Ag8Al in #139, -3% biaxial strain in the (110) plane by EAM (force field) => lowest ω_opt(Γ) (< 0 if imaginary) 86.18 cm⁻¹
CdCoOS in P4/nmm by DFT-HSE06 => computed E_g 0.00 eV
MgZn2O3 in P3m1, +3% biaxial strain in the (0001) plane, other dimensions held by optB88-vdW => strain-induced change in total energy 18.68 meV/atom, mean in-plane stress σ_∥ (positive = tensile) 7.730 GPa
monoclinic WO3 in P21/c, +2% uniaxial strain along [010] by DFT-HSE06 (remark: doubtful: the cells may differ in a second way, such as a distortion that only some of them made, so their differences needn't come from the stated change) => computed smallest direct gap 2.663 eV [measured: unstrained WO3 (P21/c): smallest direct gap 3.5 eV (direct optical gap, photoelectrochemical)]
SnCdSe2 in P63mc, on the lattice of SnZnSe2 by r²SCAN+rVV10 (remark: without LO-TO splitting) => highest-frequency Γ mode without LO–TO splitting 227 cm⁻¹
Ag7Co in #69 by EAM (force field) => bulk modulus 113 GPa
Ba2HgGe in Fm-3m by DFT-PBEsol => mean density of states in a window of roughly ±0.2 eV centred on E_F 0.142 states/eV per atom, polycrystalline shear modulus in the Voigt-Reuss-Hill approximation 20.00 GPa, VRH-averaged elastic modulus E 49.88 GPa, elastic stiffness coefficient c11 54.07 GPa, elastic stiffness coefficient c12 22.30 GPa, elastic stiffness coefficient c44 23.32 GPa
Ba2O7Sb2 in #74 by r²SCAN+D3(BJ) => computed E_g 1.86 eV
YScIn in P4/nmm by DFT-r2SCAN => volume per atom 27.0 Å³/atom
Ge8Pb3Sn in #25, at 0.5 GPa by DFT (LDA) => mean density of states in a window of roughly ±0.4 eV centred on E_F 0.170 states/eV per atom
ordered ZnSe0.75Te0.25 in #156 by DFT-r2SCAN (remark: without LO-TO splitting) => highest-frequency Γ mode without LO–TO splitting 235 cm⁻¹
Cd3Hg2S2Te3 in #44, on the lattice of Hg2Zn3S2Te3 by HISS => computed E_g 1.14 eV
AlB2Ga2P5 in #44 by DFT-PBEsol => polycrystalline shear modulus in the Voigt-Reuss-Hill approximation 72.65 GPa, VRH-averaged elastic modulus E 177.6 GPa, largest normal-mode wavenumber at the simulation cell's Brillouin-zone center 692.5 cm⁻¹, energy of mixing ΔE_mix (reference states: Al3B2P5 and Ga3B2P5, both in space group Imm2) -2.696 meV/atom, Hill-averaged Poisson ratio 0.222, Vickers hardness (empirical model) 10.97 GPa
MnRh in #221, +0.8% biaxial strain in the (110) plane by DFT-PBEsol => volume per atom 13.5 Å³/atom [measured: unstrained MnRh (Pm-3m): volume 14.20 Å³/atom (diffraction)]
In2P2Sr in #166 by DFT-r2SCAN => hole conductivity effective mass (directional harmonic mean) 0.141 m₀, polycrystalline shear modulus in the Voigt-Reuss-Hill approximation 37.40 GPa, VRH-averaged elastic modulus E 92.04 GPa, elastic stiffness coefficient c11 114.3 GPa, elastic stiffness coefficient c12 26.14 GPa
MgHfF6 in Fm-3m by TM => E_form -3.78 eV/atom
MgHgS2 in P3m1 by DFT (LDA) => E_form -0.88 eV/atom
Au4GaHg3Mg4 in #215 by DFT-HSE06 => lowest ω_opt(Γ) (< 0 if imaginary) 42.59 cm⁻¹
Al4As3Bi2Ga in #160 by PET-OMAD-S (machine-learned potential) => bulk modulus 53 GPa
Ba2Ca2CdS6Zn in #38 by DFT-r2SCAN => E_form -1.91 eV/atom
SSb3Sc4 in #65 by DFT-r2SCAN => computed E_g 0.00 eV
Rb2S4ScY in #164 by LDA (VWN) => hole conductivity effective mass (directional harmonic mean) 0.619 m₀
barium peroxide in #141 by DFT (LDA) (remark: doubtful: a missing or small moment may come from starting with too little spin, or none) => E_form -1.18 eV/atom [measured: BaO2 (I4/mmm): formation enthalpy -629.7 kJ/mol, or -2.175 eV/atom (298 K)]
Mg4SeO3 in Pm-3m by PET-OMAD-S (machine-learned potential) => bulk modulus 109 GPa
double perovskite GeLa2MgO6, at 15 GPa by PBE0 => computed smallest direct gap 6.858 eV
calcium perrhenate in #164 by LDA+U (remark: doubtful: it relaxed to a cell whose proportions differ from the given one's by over 8%) => electron effective mass 1.70 m₀
F6K2MgZn in #225 by PET-MAD-S 1.6 (machine-learned potential) => E_form -3.23 eV/atom
AlGaHf4N2 in #187 by DFT-PBEsol => E_form -1.20 eV/atom
NiAs-type magnesium selenide, +0.75% biaxial strain in the (0001) plane by r²SCAN+D3(BJ) => strain-induced change in total energy 1.121 meV/atom, mean in-plane stress σ_∥ (positive = tensile) 1.209 GPa
Al4AsInSb4 in #160, -0.75% uniaxial strain along [11-20] by DFT-r2SCAN => lattice constant a 4.351 Å, cell length c 53.45 Å, density 4.483 g/cc, mean nearest-neighbor separation 2.625 Å, shortest Sb nearest-neighbour distance 2.655 Å, d_max from Sb to its first coordination shell 2.816 Å
AsF4O4P3 in #1 by HSE06+D3(BJ) (remark: doubtful: it relaxed to a cell whose proportions differ from the given one's by over 8%) => E_form -1.88 eV/atom
Ba2LaZrO6 in C2/m, -2.4% uniaxial strain along [010], other dimensions held by v2-sregTM => mean density of states in a window of roughly ±0.2 eV centred on E_F 1.015 states/eV per atom